First-principles data

monoclinic LiSrBO₃ (P2₁/c, monoclinic) by PBE+D3 -> computed VBM–CBM gap 4.59 eV; vs experiment: LiSrBO3 (P21/c): optical gap 5.81 eV (powder, sol-gel phosphor host, Gd-doped samples studied, diffuse reflectance)
orthorhombic Gd₄GaSbS₉ (Aea2, orthorhombic), structure from r2SCAN relaxation by r2SCAN0 -> computed VBM–CBM gap 4.02 eV; vs experiment: band gap 2.41 eV (orthorhombic)
monoclinic KSi₂P₃ (C2/c, monoclinic) by revTPSS -> computed VBM–CBM gap 1.03 eV
orthorhombic SrIn₂O₄ (strontium indium oxide) (Pnma, orthorhombic), structure from r2SCAN relaxation by CAM-B3LYP -> computed smallest direct gap 6.54 eV; vs experiment: band gap 3.6 eV (tunnel structure)
fluorite europous fluoride by PBEsol, Reuss's bound at 300 K, on the crystal relaxed again in that -> bulk modulus B0 70 GPa; vs experiment: bulk modulus 64.4 GPa (fluorite, 300 K, adiabatic, ultrasonic pulse)
phenakite (beryllium orthosilicate) by PET-OMATPES (a learned potential that was trained on r2SCAN), at its own relaxed structure and not DFT's -> ΔHf -3.01 eV/atom; vs experiment: formation enthalpy -2145.6 kJ/mol (298 K)
corundum-type chromic oxide by r2SCAN+rVV10 (remark: the highest polar mode's) -> TO phonon frequency at Γ 625 cm-1
hexagonal Cr₂GaC (chromium gallium carbide) (P6₃/mmc, hexagonal) by BLYP -> volume 11.8 Å3/atom
β-dimagnesium silicide by SCAN -> bulk modulus B0 60 GPa; vs experiment: bulk modulus 55 GPa
tetragonal CoTa₂O₆ (cobalt(II) tantalate) (P4₂/mnm, tetragonal) by r2SCAN+D4, with HSE06's ε∞ -> static εr 30.7; vs experiment: static permittivity 29 (microwave dielectric measurement)
orthorhombic Ca₂Fe₂O₅ (dicalcium ferrite) (Pnma, orthorhombic) by r2SCAN+U -> bulk modulus B0 138 GPa
monoclinic Pb₇O₄(BO₃)Br₃ (C2/c, monoclinic) by hybrid DFT (HSE06) -> volume 22.0 Å3/atom; vs experiment: volume 21.17 Å³/atom (293 K, diffraction)
YGG (YGG), structure from r2SCAN relaxation by r2SCAN with independent particles and HSE06's gap -> electronic part of the relative permittivity (εel) 3.57; vs experiment: electronic permittivity 3.72 (garnet)
tetragonal Zr₂Co (I4/mcm, tetragonal) by HSEsol -> Zr spin moment 0.00 Bohr magnetons, Co spin moment 1.54 Bohr magnetons
olivine-type Mg₂GeSe₄ by r2SCAN+rVV10 -> a 13.425 Å, b-axis lattice constant 7.810 Å, length of lattice vector c 6.319 Å
AlB2-type titanium diboride by revTPSS -> bulk modulus B0 267 GPa; vs experiment: bulk modulus 237 GPa